Simulation summary

* PtCo7 [Fm-3m, no. 225]: EAM (force field) mean atomic volume 11.5 Å³/atom
* H5NCl2 [Imm2, no. 44], +5.4% shear strain between [010] and [001]: rev-vdW-DF2 effective mass of electrons 0.46 m₀
* V2Ta3Nb2C7 [R3m]: SG4 electronic DOS in a window of about ±0.4 eV centered on the Fermi energy 0.399 states/eV per atom
* Fe3Mn13 [Amm2, no. 38], +2.4% biaxial strain in the (100) plane, other dimensions held: GGA-PBEsol (remark: doubtful) mean nearest-neighbour (NN) spacing 2.466 angstrom, shortest Mn–X distance (X in the first shell) 2.459 angstrom, distance from Mn to its farthest first-shell neighbor 2.575 angstrom
* WTa4Se10 [R3m, no. 160]: r2SCAN+rVV10 electronic DOS in a window of about ±0.4 eV centered on the Fermi energy 0.516 states/eV per atom
* CsNa2Bi [Pmmn], on the lattice of RbNa2Bi: HSE12s calculated E_g^dir 0.660 eV
* CuPtSr2 [P6_3/mmc, no. 194], +3% biaxial strain in the (0001) plane: r2SCAN+SOC mean atomic volume 33.6 Å³/atom
* NbLaCa2O6 [C2/m, no. 12], on the lattice of Sr2LaNbO6: GW (G₀W₀@r2SCAN) calculated E_g^dir 4.739 eV
* Ba3O [Cmme, no. 67]: HSE06 hybrid DFT minimum optical phonon frequency ω_min at the Γ point (imaginary modes negative) 29.60 cm⁻¹
* Ti5Si [Cmmm]: GGA-PBEsol (remark: doubtful: it relaxed to a cell whose proportions differ from the given one's by over 8%) enthalpy of formation -0.31 eV/atom
* Co7Ag [P-6m2, no. 187]: SevenNet-l3i5 (machine-learned potential) enthalpy of formation 0.18 eV/atom
* Cd2PtY3 [P-3m1, no. 164]: r2SCAN meta-GGA mean atomic volume 24.0 Å³/atom
* WGeO4 [P4/mmm, no. 123]: GGA-PBEsol mean atomic volume 9.6 Å³/atom
* dimorphite (As4S3) [Pnma, no. 62], +0.5% biaxial strain in the (001) plane: SCAN effective mass of electrons 1.09 m₀
* PdNb2 [P4/nmm, no. 129]: r2SCAN+rVV10 electronic DOS in a window of about ±0.2 eV centered on the Fermi energy 0.797 states/eV per atom
* Lu5SbBi4 [I4/m]: WC electronic DOS in a window of about ±0.2 eV centered on the Fermi energy 0.157 states/eV per atom
* TiIr2Ga [I4/mmm]: MS1 electronic DOS in a window of about ±0.2 eV centered on the Fermi energy 0.240 states/eV per atom, avg. Fermi velocity v_F 7.587 10⁵ m/s
* Bi2SnIn9 [P4/mmm, no. 123], +1% biaxial strain in the (001) plane: r2SCAN meta-GGA a 4.633 angstrom, lattice parameter c 15.71 angstrom, ρ 7.729 g cm⁻³, mean nearest-neighbour (NN) spacing 3.278 angstrom, shortest Sn–X distance (X in the first shell) 3.276 angstrom, distance from Sn to its farthest first-shell neighbor 3.417 angstrom
* CuNbO3 [R-3]: r2SCAN meta-GGA mean atomic volume 11.4 Å³/atom; vs observed: CuNbO3 (C2/m): volume = 13.54 Å³/atom (diffraction)
* Ru3Rh4Co [Amm2]: r2SCAN meta-GGA electronic DOS in a window of about ±0.2 eV centered on the Fermi energy 1.157 states/eV per atom, near-E_F spin polarization 4.07 %, maximum spin magnetic moment on a single atom 1.942 Bohr magnetons
* NiRh2Mo3 [P-6m2, no. 187]: GGA-PBEsol enthalpy of formation -0.02 eV/atom
* Co7Fe [Cmmm, no. 65]: MEAM (force field) elastic Debye temperature θ_D 462.5 K
* Mo8W2Nb [C2/m, no. 12], +2.4% biaxial strain in the (001) plane: GGA-PBEsol mean atomic volume 15.9 Å³/atom
* La4SnAsTe2 [P2/m]: MACE-MPA-0 (machine-learned potential) (remark: without LO-TO splitting) ω_max(Γ) 139 cm⁻¹